First-principles data

Ta3NbO10 (Amm2) (+1% [100] uniaxial strain) was studied in PBEsol, where its total energy per atom referenced to zero strain equals 1.106 meV/atom and its uniaxial normal stress (compression negative) equals 2.016 GPa.
Ga4TeSe3 (P3m1) (ε_biax = -2% in the (0001) plane) was studied in RPBE+D3, where its computed minimum direct band gap equals 0.756 eV.
Bi2O2Se (I4/mmm) was studied in r²SCAN+rVV10, where its computed band gap equals 0.8 eV.
Ge6SSe2Te3 (C2) was studied in MACE-MPA-0 (machine-learned potential), where its average volume per atom equals 26 A^3/atom.
Within PBEsol, EuSrAsI (R3m) ([1-100]–[0001] shear strain: +6.75%) is found to have a computed band gap of 0.0 eV.
CsCl-type LaMg (under biaxial strain of +1% in the (110) plane, other dimensions fixed) was studied in PBEsol, where its density of states within about 0.2 eV of the Fermi energy equals 1.074 states/eV per atom, its mean Fermi velocity ⟨vF⟩ equals 3.353 10⁵ m/s, its total energy per atom referenced to zero strain equals 1.909 meV/atom and its avg. in-plane stress (+ = tension) equals 0.877 GPa.
GeTaCSn (P3m1) (at 2 GPa) was studied in PBEsol, where its density of states within about 0.4 eV of the Fermi energy equals 0.470 states/eV per atom.
Ga3P2As (P3m1) (same cell size and shape as Al3P2As) was studied in PBE0, where its computed band gap equals 2.8 eV.
Within PET-OMat-S (machine-learned potential), Nb2AsP (Cm) is found to have an E_f of -0.8 eV per atom.
HgZnS2 (P3m1) (ε_biax = -1.2% in the (0001) plane) was studied in PET-OMat-S+D3(BJ) (machine-learned potential), where its lowest zone-centre optic mode frequency (negative when imaginary) equals 37.76 cm⁻¹.
Within EAM (force field), ZrCuPb2 (P4/nmm) (remark: doubtful: it relaxed to a cell whose proportions differ from the given one's by over 8%) is found to have an average volume per atom of 25 A^3/atom.
Within r2SCAN, La3Pb (Pm-3m) is found to have a bulk modulus K of 42 GPa.
Within PBEsol, Ni4Al3Sn (Im-3m) is found to have an average volume per atom of 13 A^3/atom.
CsCl-type CsI (Pm-3m) (at 2 GPa) was studied in PBEsol, where its average electron effective mass equals 0.48 m0. When CsI (CsCl type, Pm-3m) at ambient pressure is measured, the electron mass is 0.42 m_e (band mass, not polaron mass).
A free-standing 2D crystal of MoTe2 (under an in-plane biaxial strain of +6%) was studied in PW91, where its total energy per atom referenced to zero strain equals 74.43 meV/atom and its mean normal membrane stress (tension positive) equals 4.929 N/m.
LiZnCoF6 (P42nm) was studied in r2SCAN, where its largest single-site spin moment (m_max) equals 3.240 Bohr magnetons.
Fe3CoPdNi (Amm2) (-1.5% [001] uniaxial strain) was studied in MACE-MPA-0 (machine-learned potential), where its total energy per atom referenced to zero strain equals 0.651 meV/atom and its uniaxial normal stress (compression negative) equals -1.113 GPa.
A free-standing 2D crystal of AlFeP2S6 was studied in PBE, where its conduction band minimum below the vacuum level equals 4.2 eV.
Within MACE-MPA-0 (machine-learned potential), Ta3NbRu4 (I4/mmm) (+3.6% [001] uniaxial strain) is found to have an average volume per atom of 16 A^3/atom.
Within PBE, Li2BiNbO6 (R-3) is found to have an average volume per atom of 12 A^3/atom.
Fe2CuPt3Ni2 (Pmmm) was studied in PET-OMat-S (machine-learned potential) (remark: not the ground state), where its E_f equals -0.2 eV per atom.
Na4MgTe2Cl2 (I4/mmm) was studied in SevenNet-l3i5 (machine-learned potential), where its average volume per atom equals 26 A^3/atom.
Within PBE+D3(BJ), ScSe (P6_3mc) is found to have an E_f of -1.2 eV per atom.
Within SevenNet-0 (machine-learned potential), Hg2Zn2S3Se (P3m1) (remark: without LO-TO splitting) is found to have a highest phonon wavenumber at q = 0 (without LO–TO splitting) of 296 cm⁻¹.
Within GFN1-xTB (tight binding), NbSSe (P3m1) (under biaxial strain of +2.4% in the (0001) plane, other dimensions fixed) is found to have a density of states within about 0.4 eV of the Fermi energy of 1.053 states/eV per atom, a total energy per atom referenced to zero strain of 8.745 meV/atom and an avg. in-plane stress (+ = tension) of 3.139 GPa.
TiMo (Cmmm) (-0.5% [010] uniaxial strain) was studied in SevenNet-l3i5 (machine-learned potential), where its average volume per atom equals 16 A^3/atom.
La3Co2 (R-3) (same cell size and shape as La3Ir2) was studied in PBEsol, where its computed band gap equals 0.0 eV.
Ta2O5 (Cmmm) was studied in SCAN (remark: doubtful: it includes the strain energy of another functional's geometry), where its relative energy vs. the C2/c polymorph equals 19.49 meV/atom.
Within HSE06@PBE, beta-H2CdO2 (ε_biax = -2.4% in the (0001) plane) is found to have a computed band gap of 3.3 eV. When H2CdO2 (P-3m1) is measured, the band gap is 4.45 eV (nanostructure, 40 nm, optical absorption).
Within PET-MAD-S 1.6 (machine-learned potential), In2Ga5As7 (P1) (ε_biax = -2.4% in the (100) plane) is found to have a total energy per atom referenced to zero strain of 10.62 meV/atom and an avg. in-plane stress (+ = tension) of -3.056 GPa.
Within PBE+D3(BJ), Ga2SeS (P-6m2) (-2.4% [11-20] uniaxial strain) is found to have a c of 15.73 Å, a ρ of 4.556 g/cc, an avg. NN distance rNN of 2.406 Å, a shortest Ga nearest-neighbour distance of 2.365 Å, a maximum distance from Ga to its first-shell neighbors of 2.458 Å and a ⟨ε⊥⟩ of 0.566 %.
Within HSE06@PBE, CsNbF6 (R-3) is found to have a computed minimum direct band gap of 8.319 eV.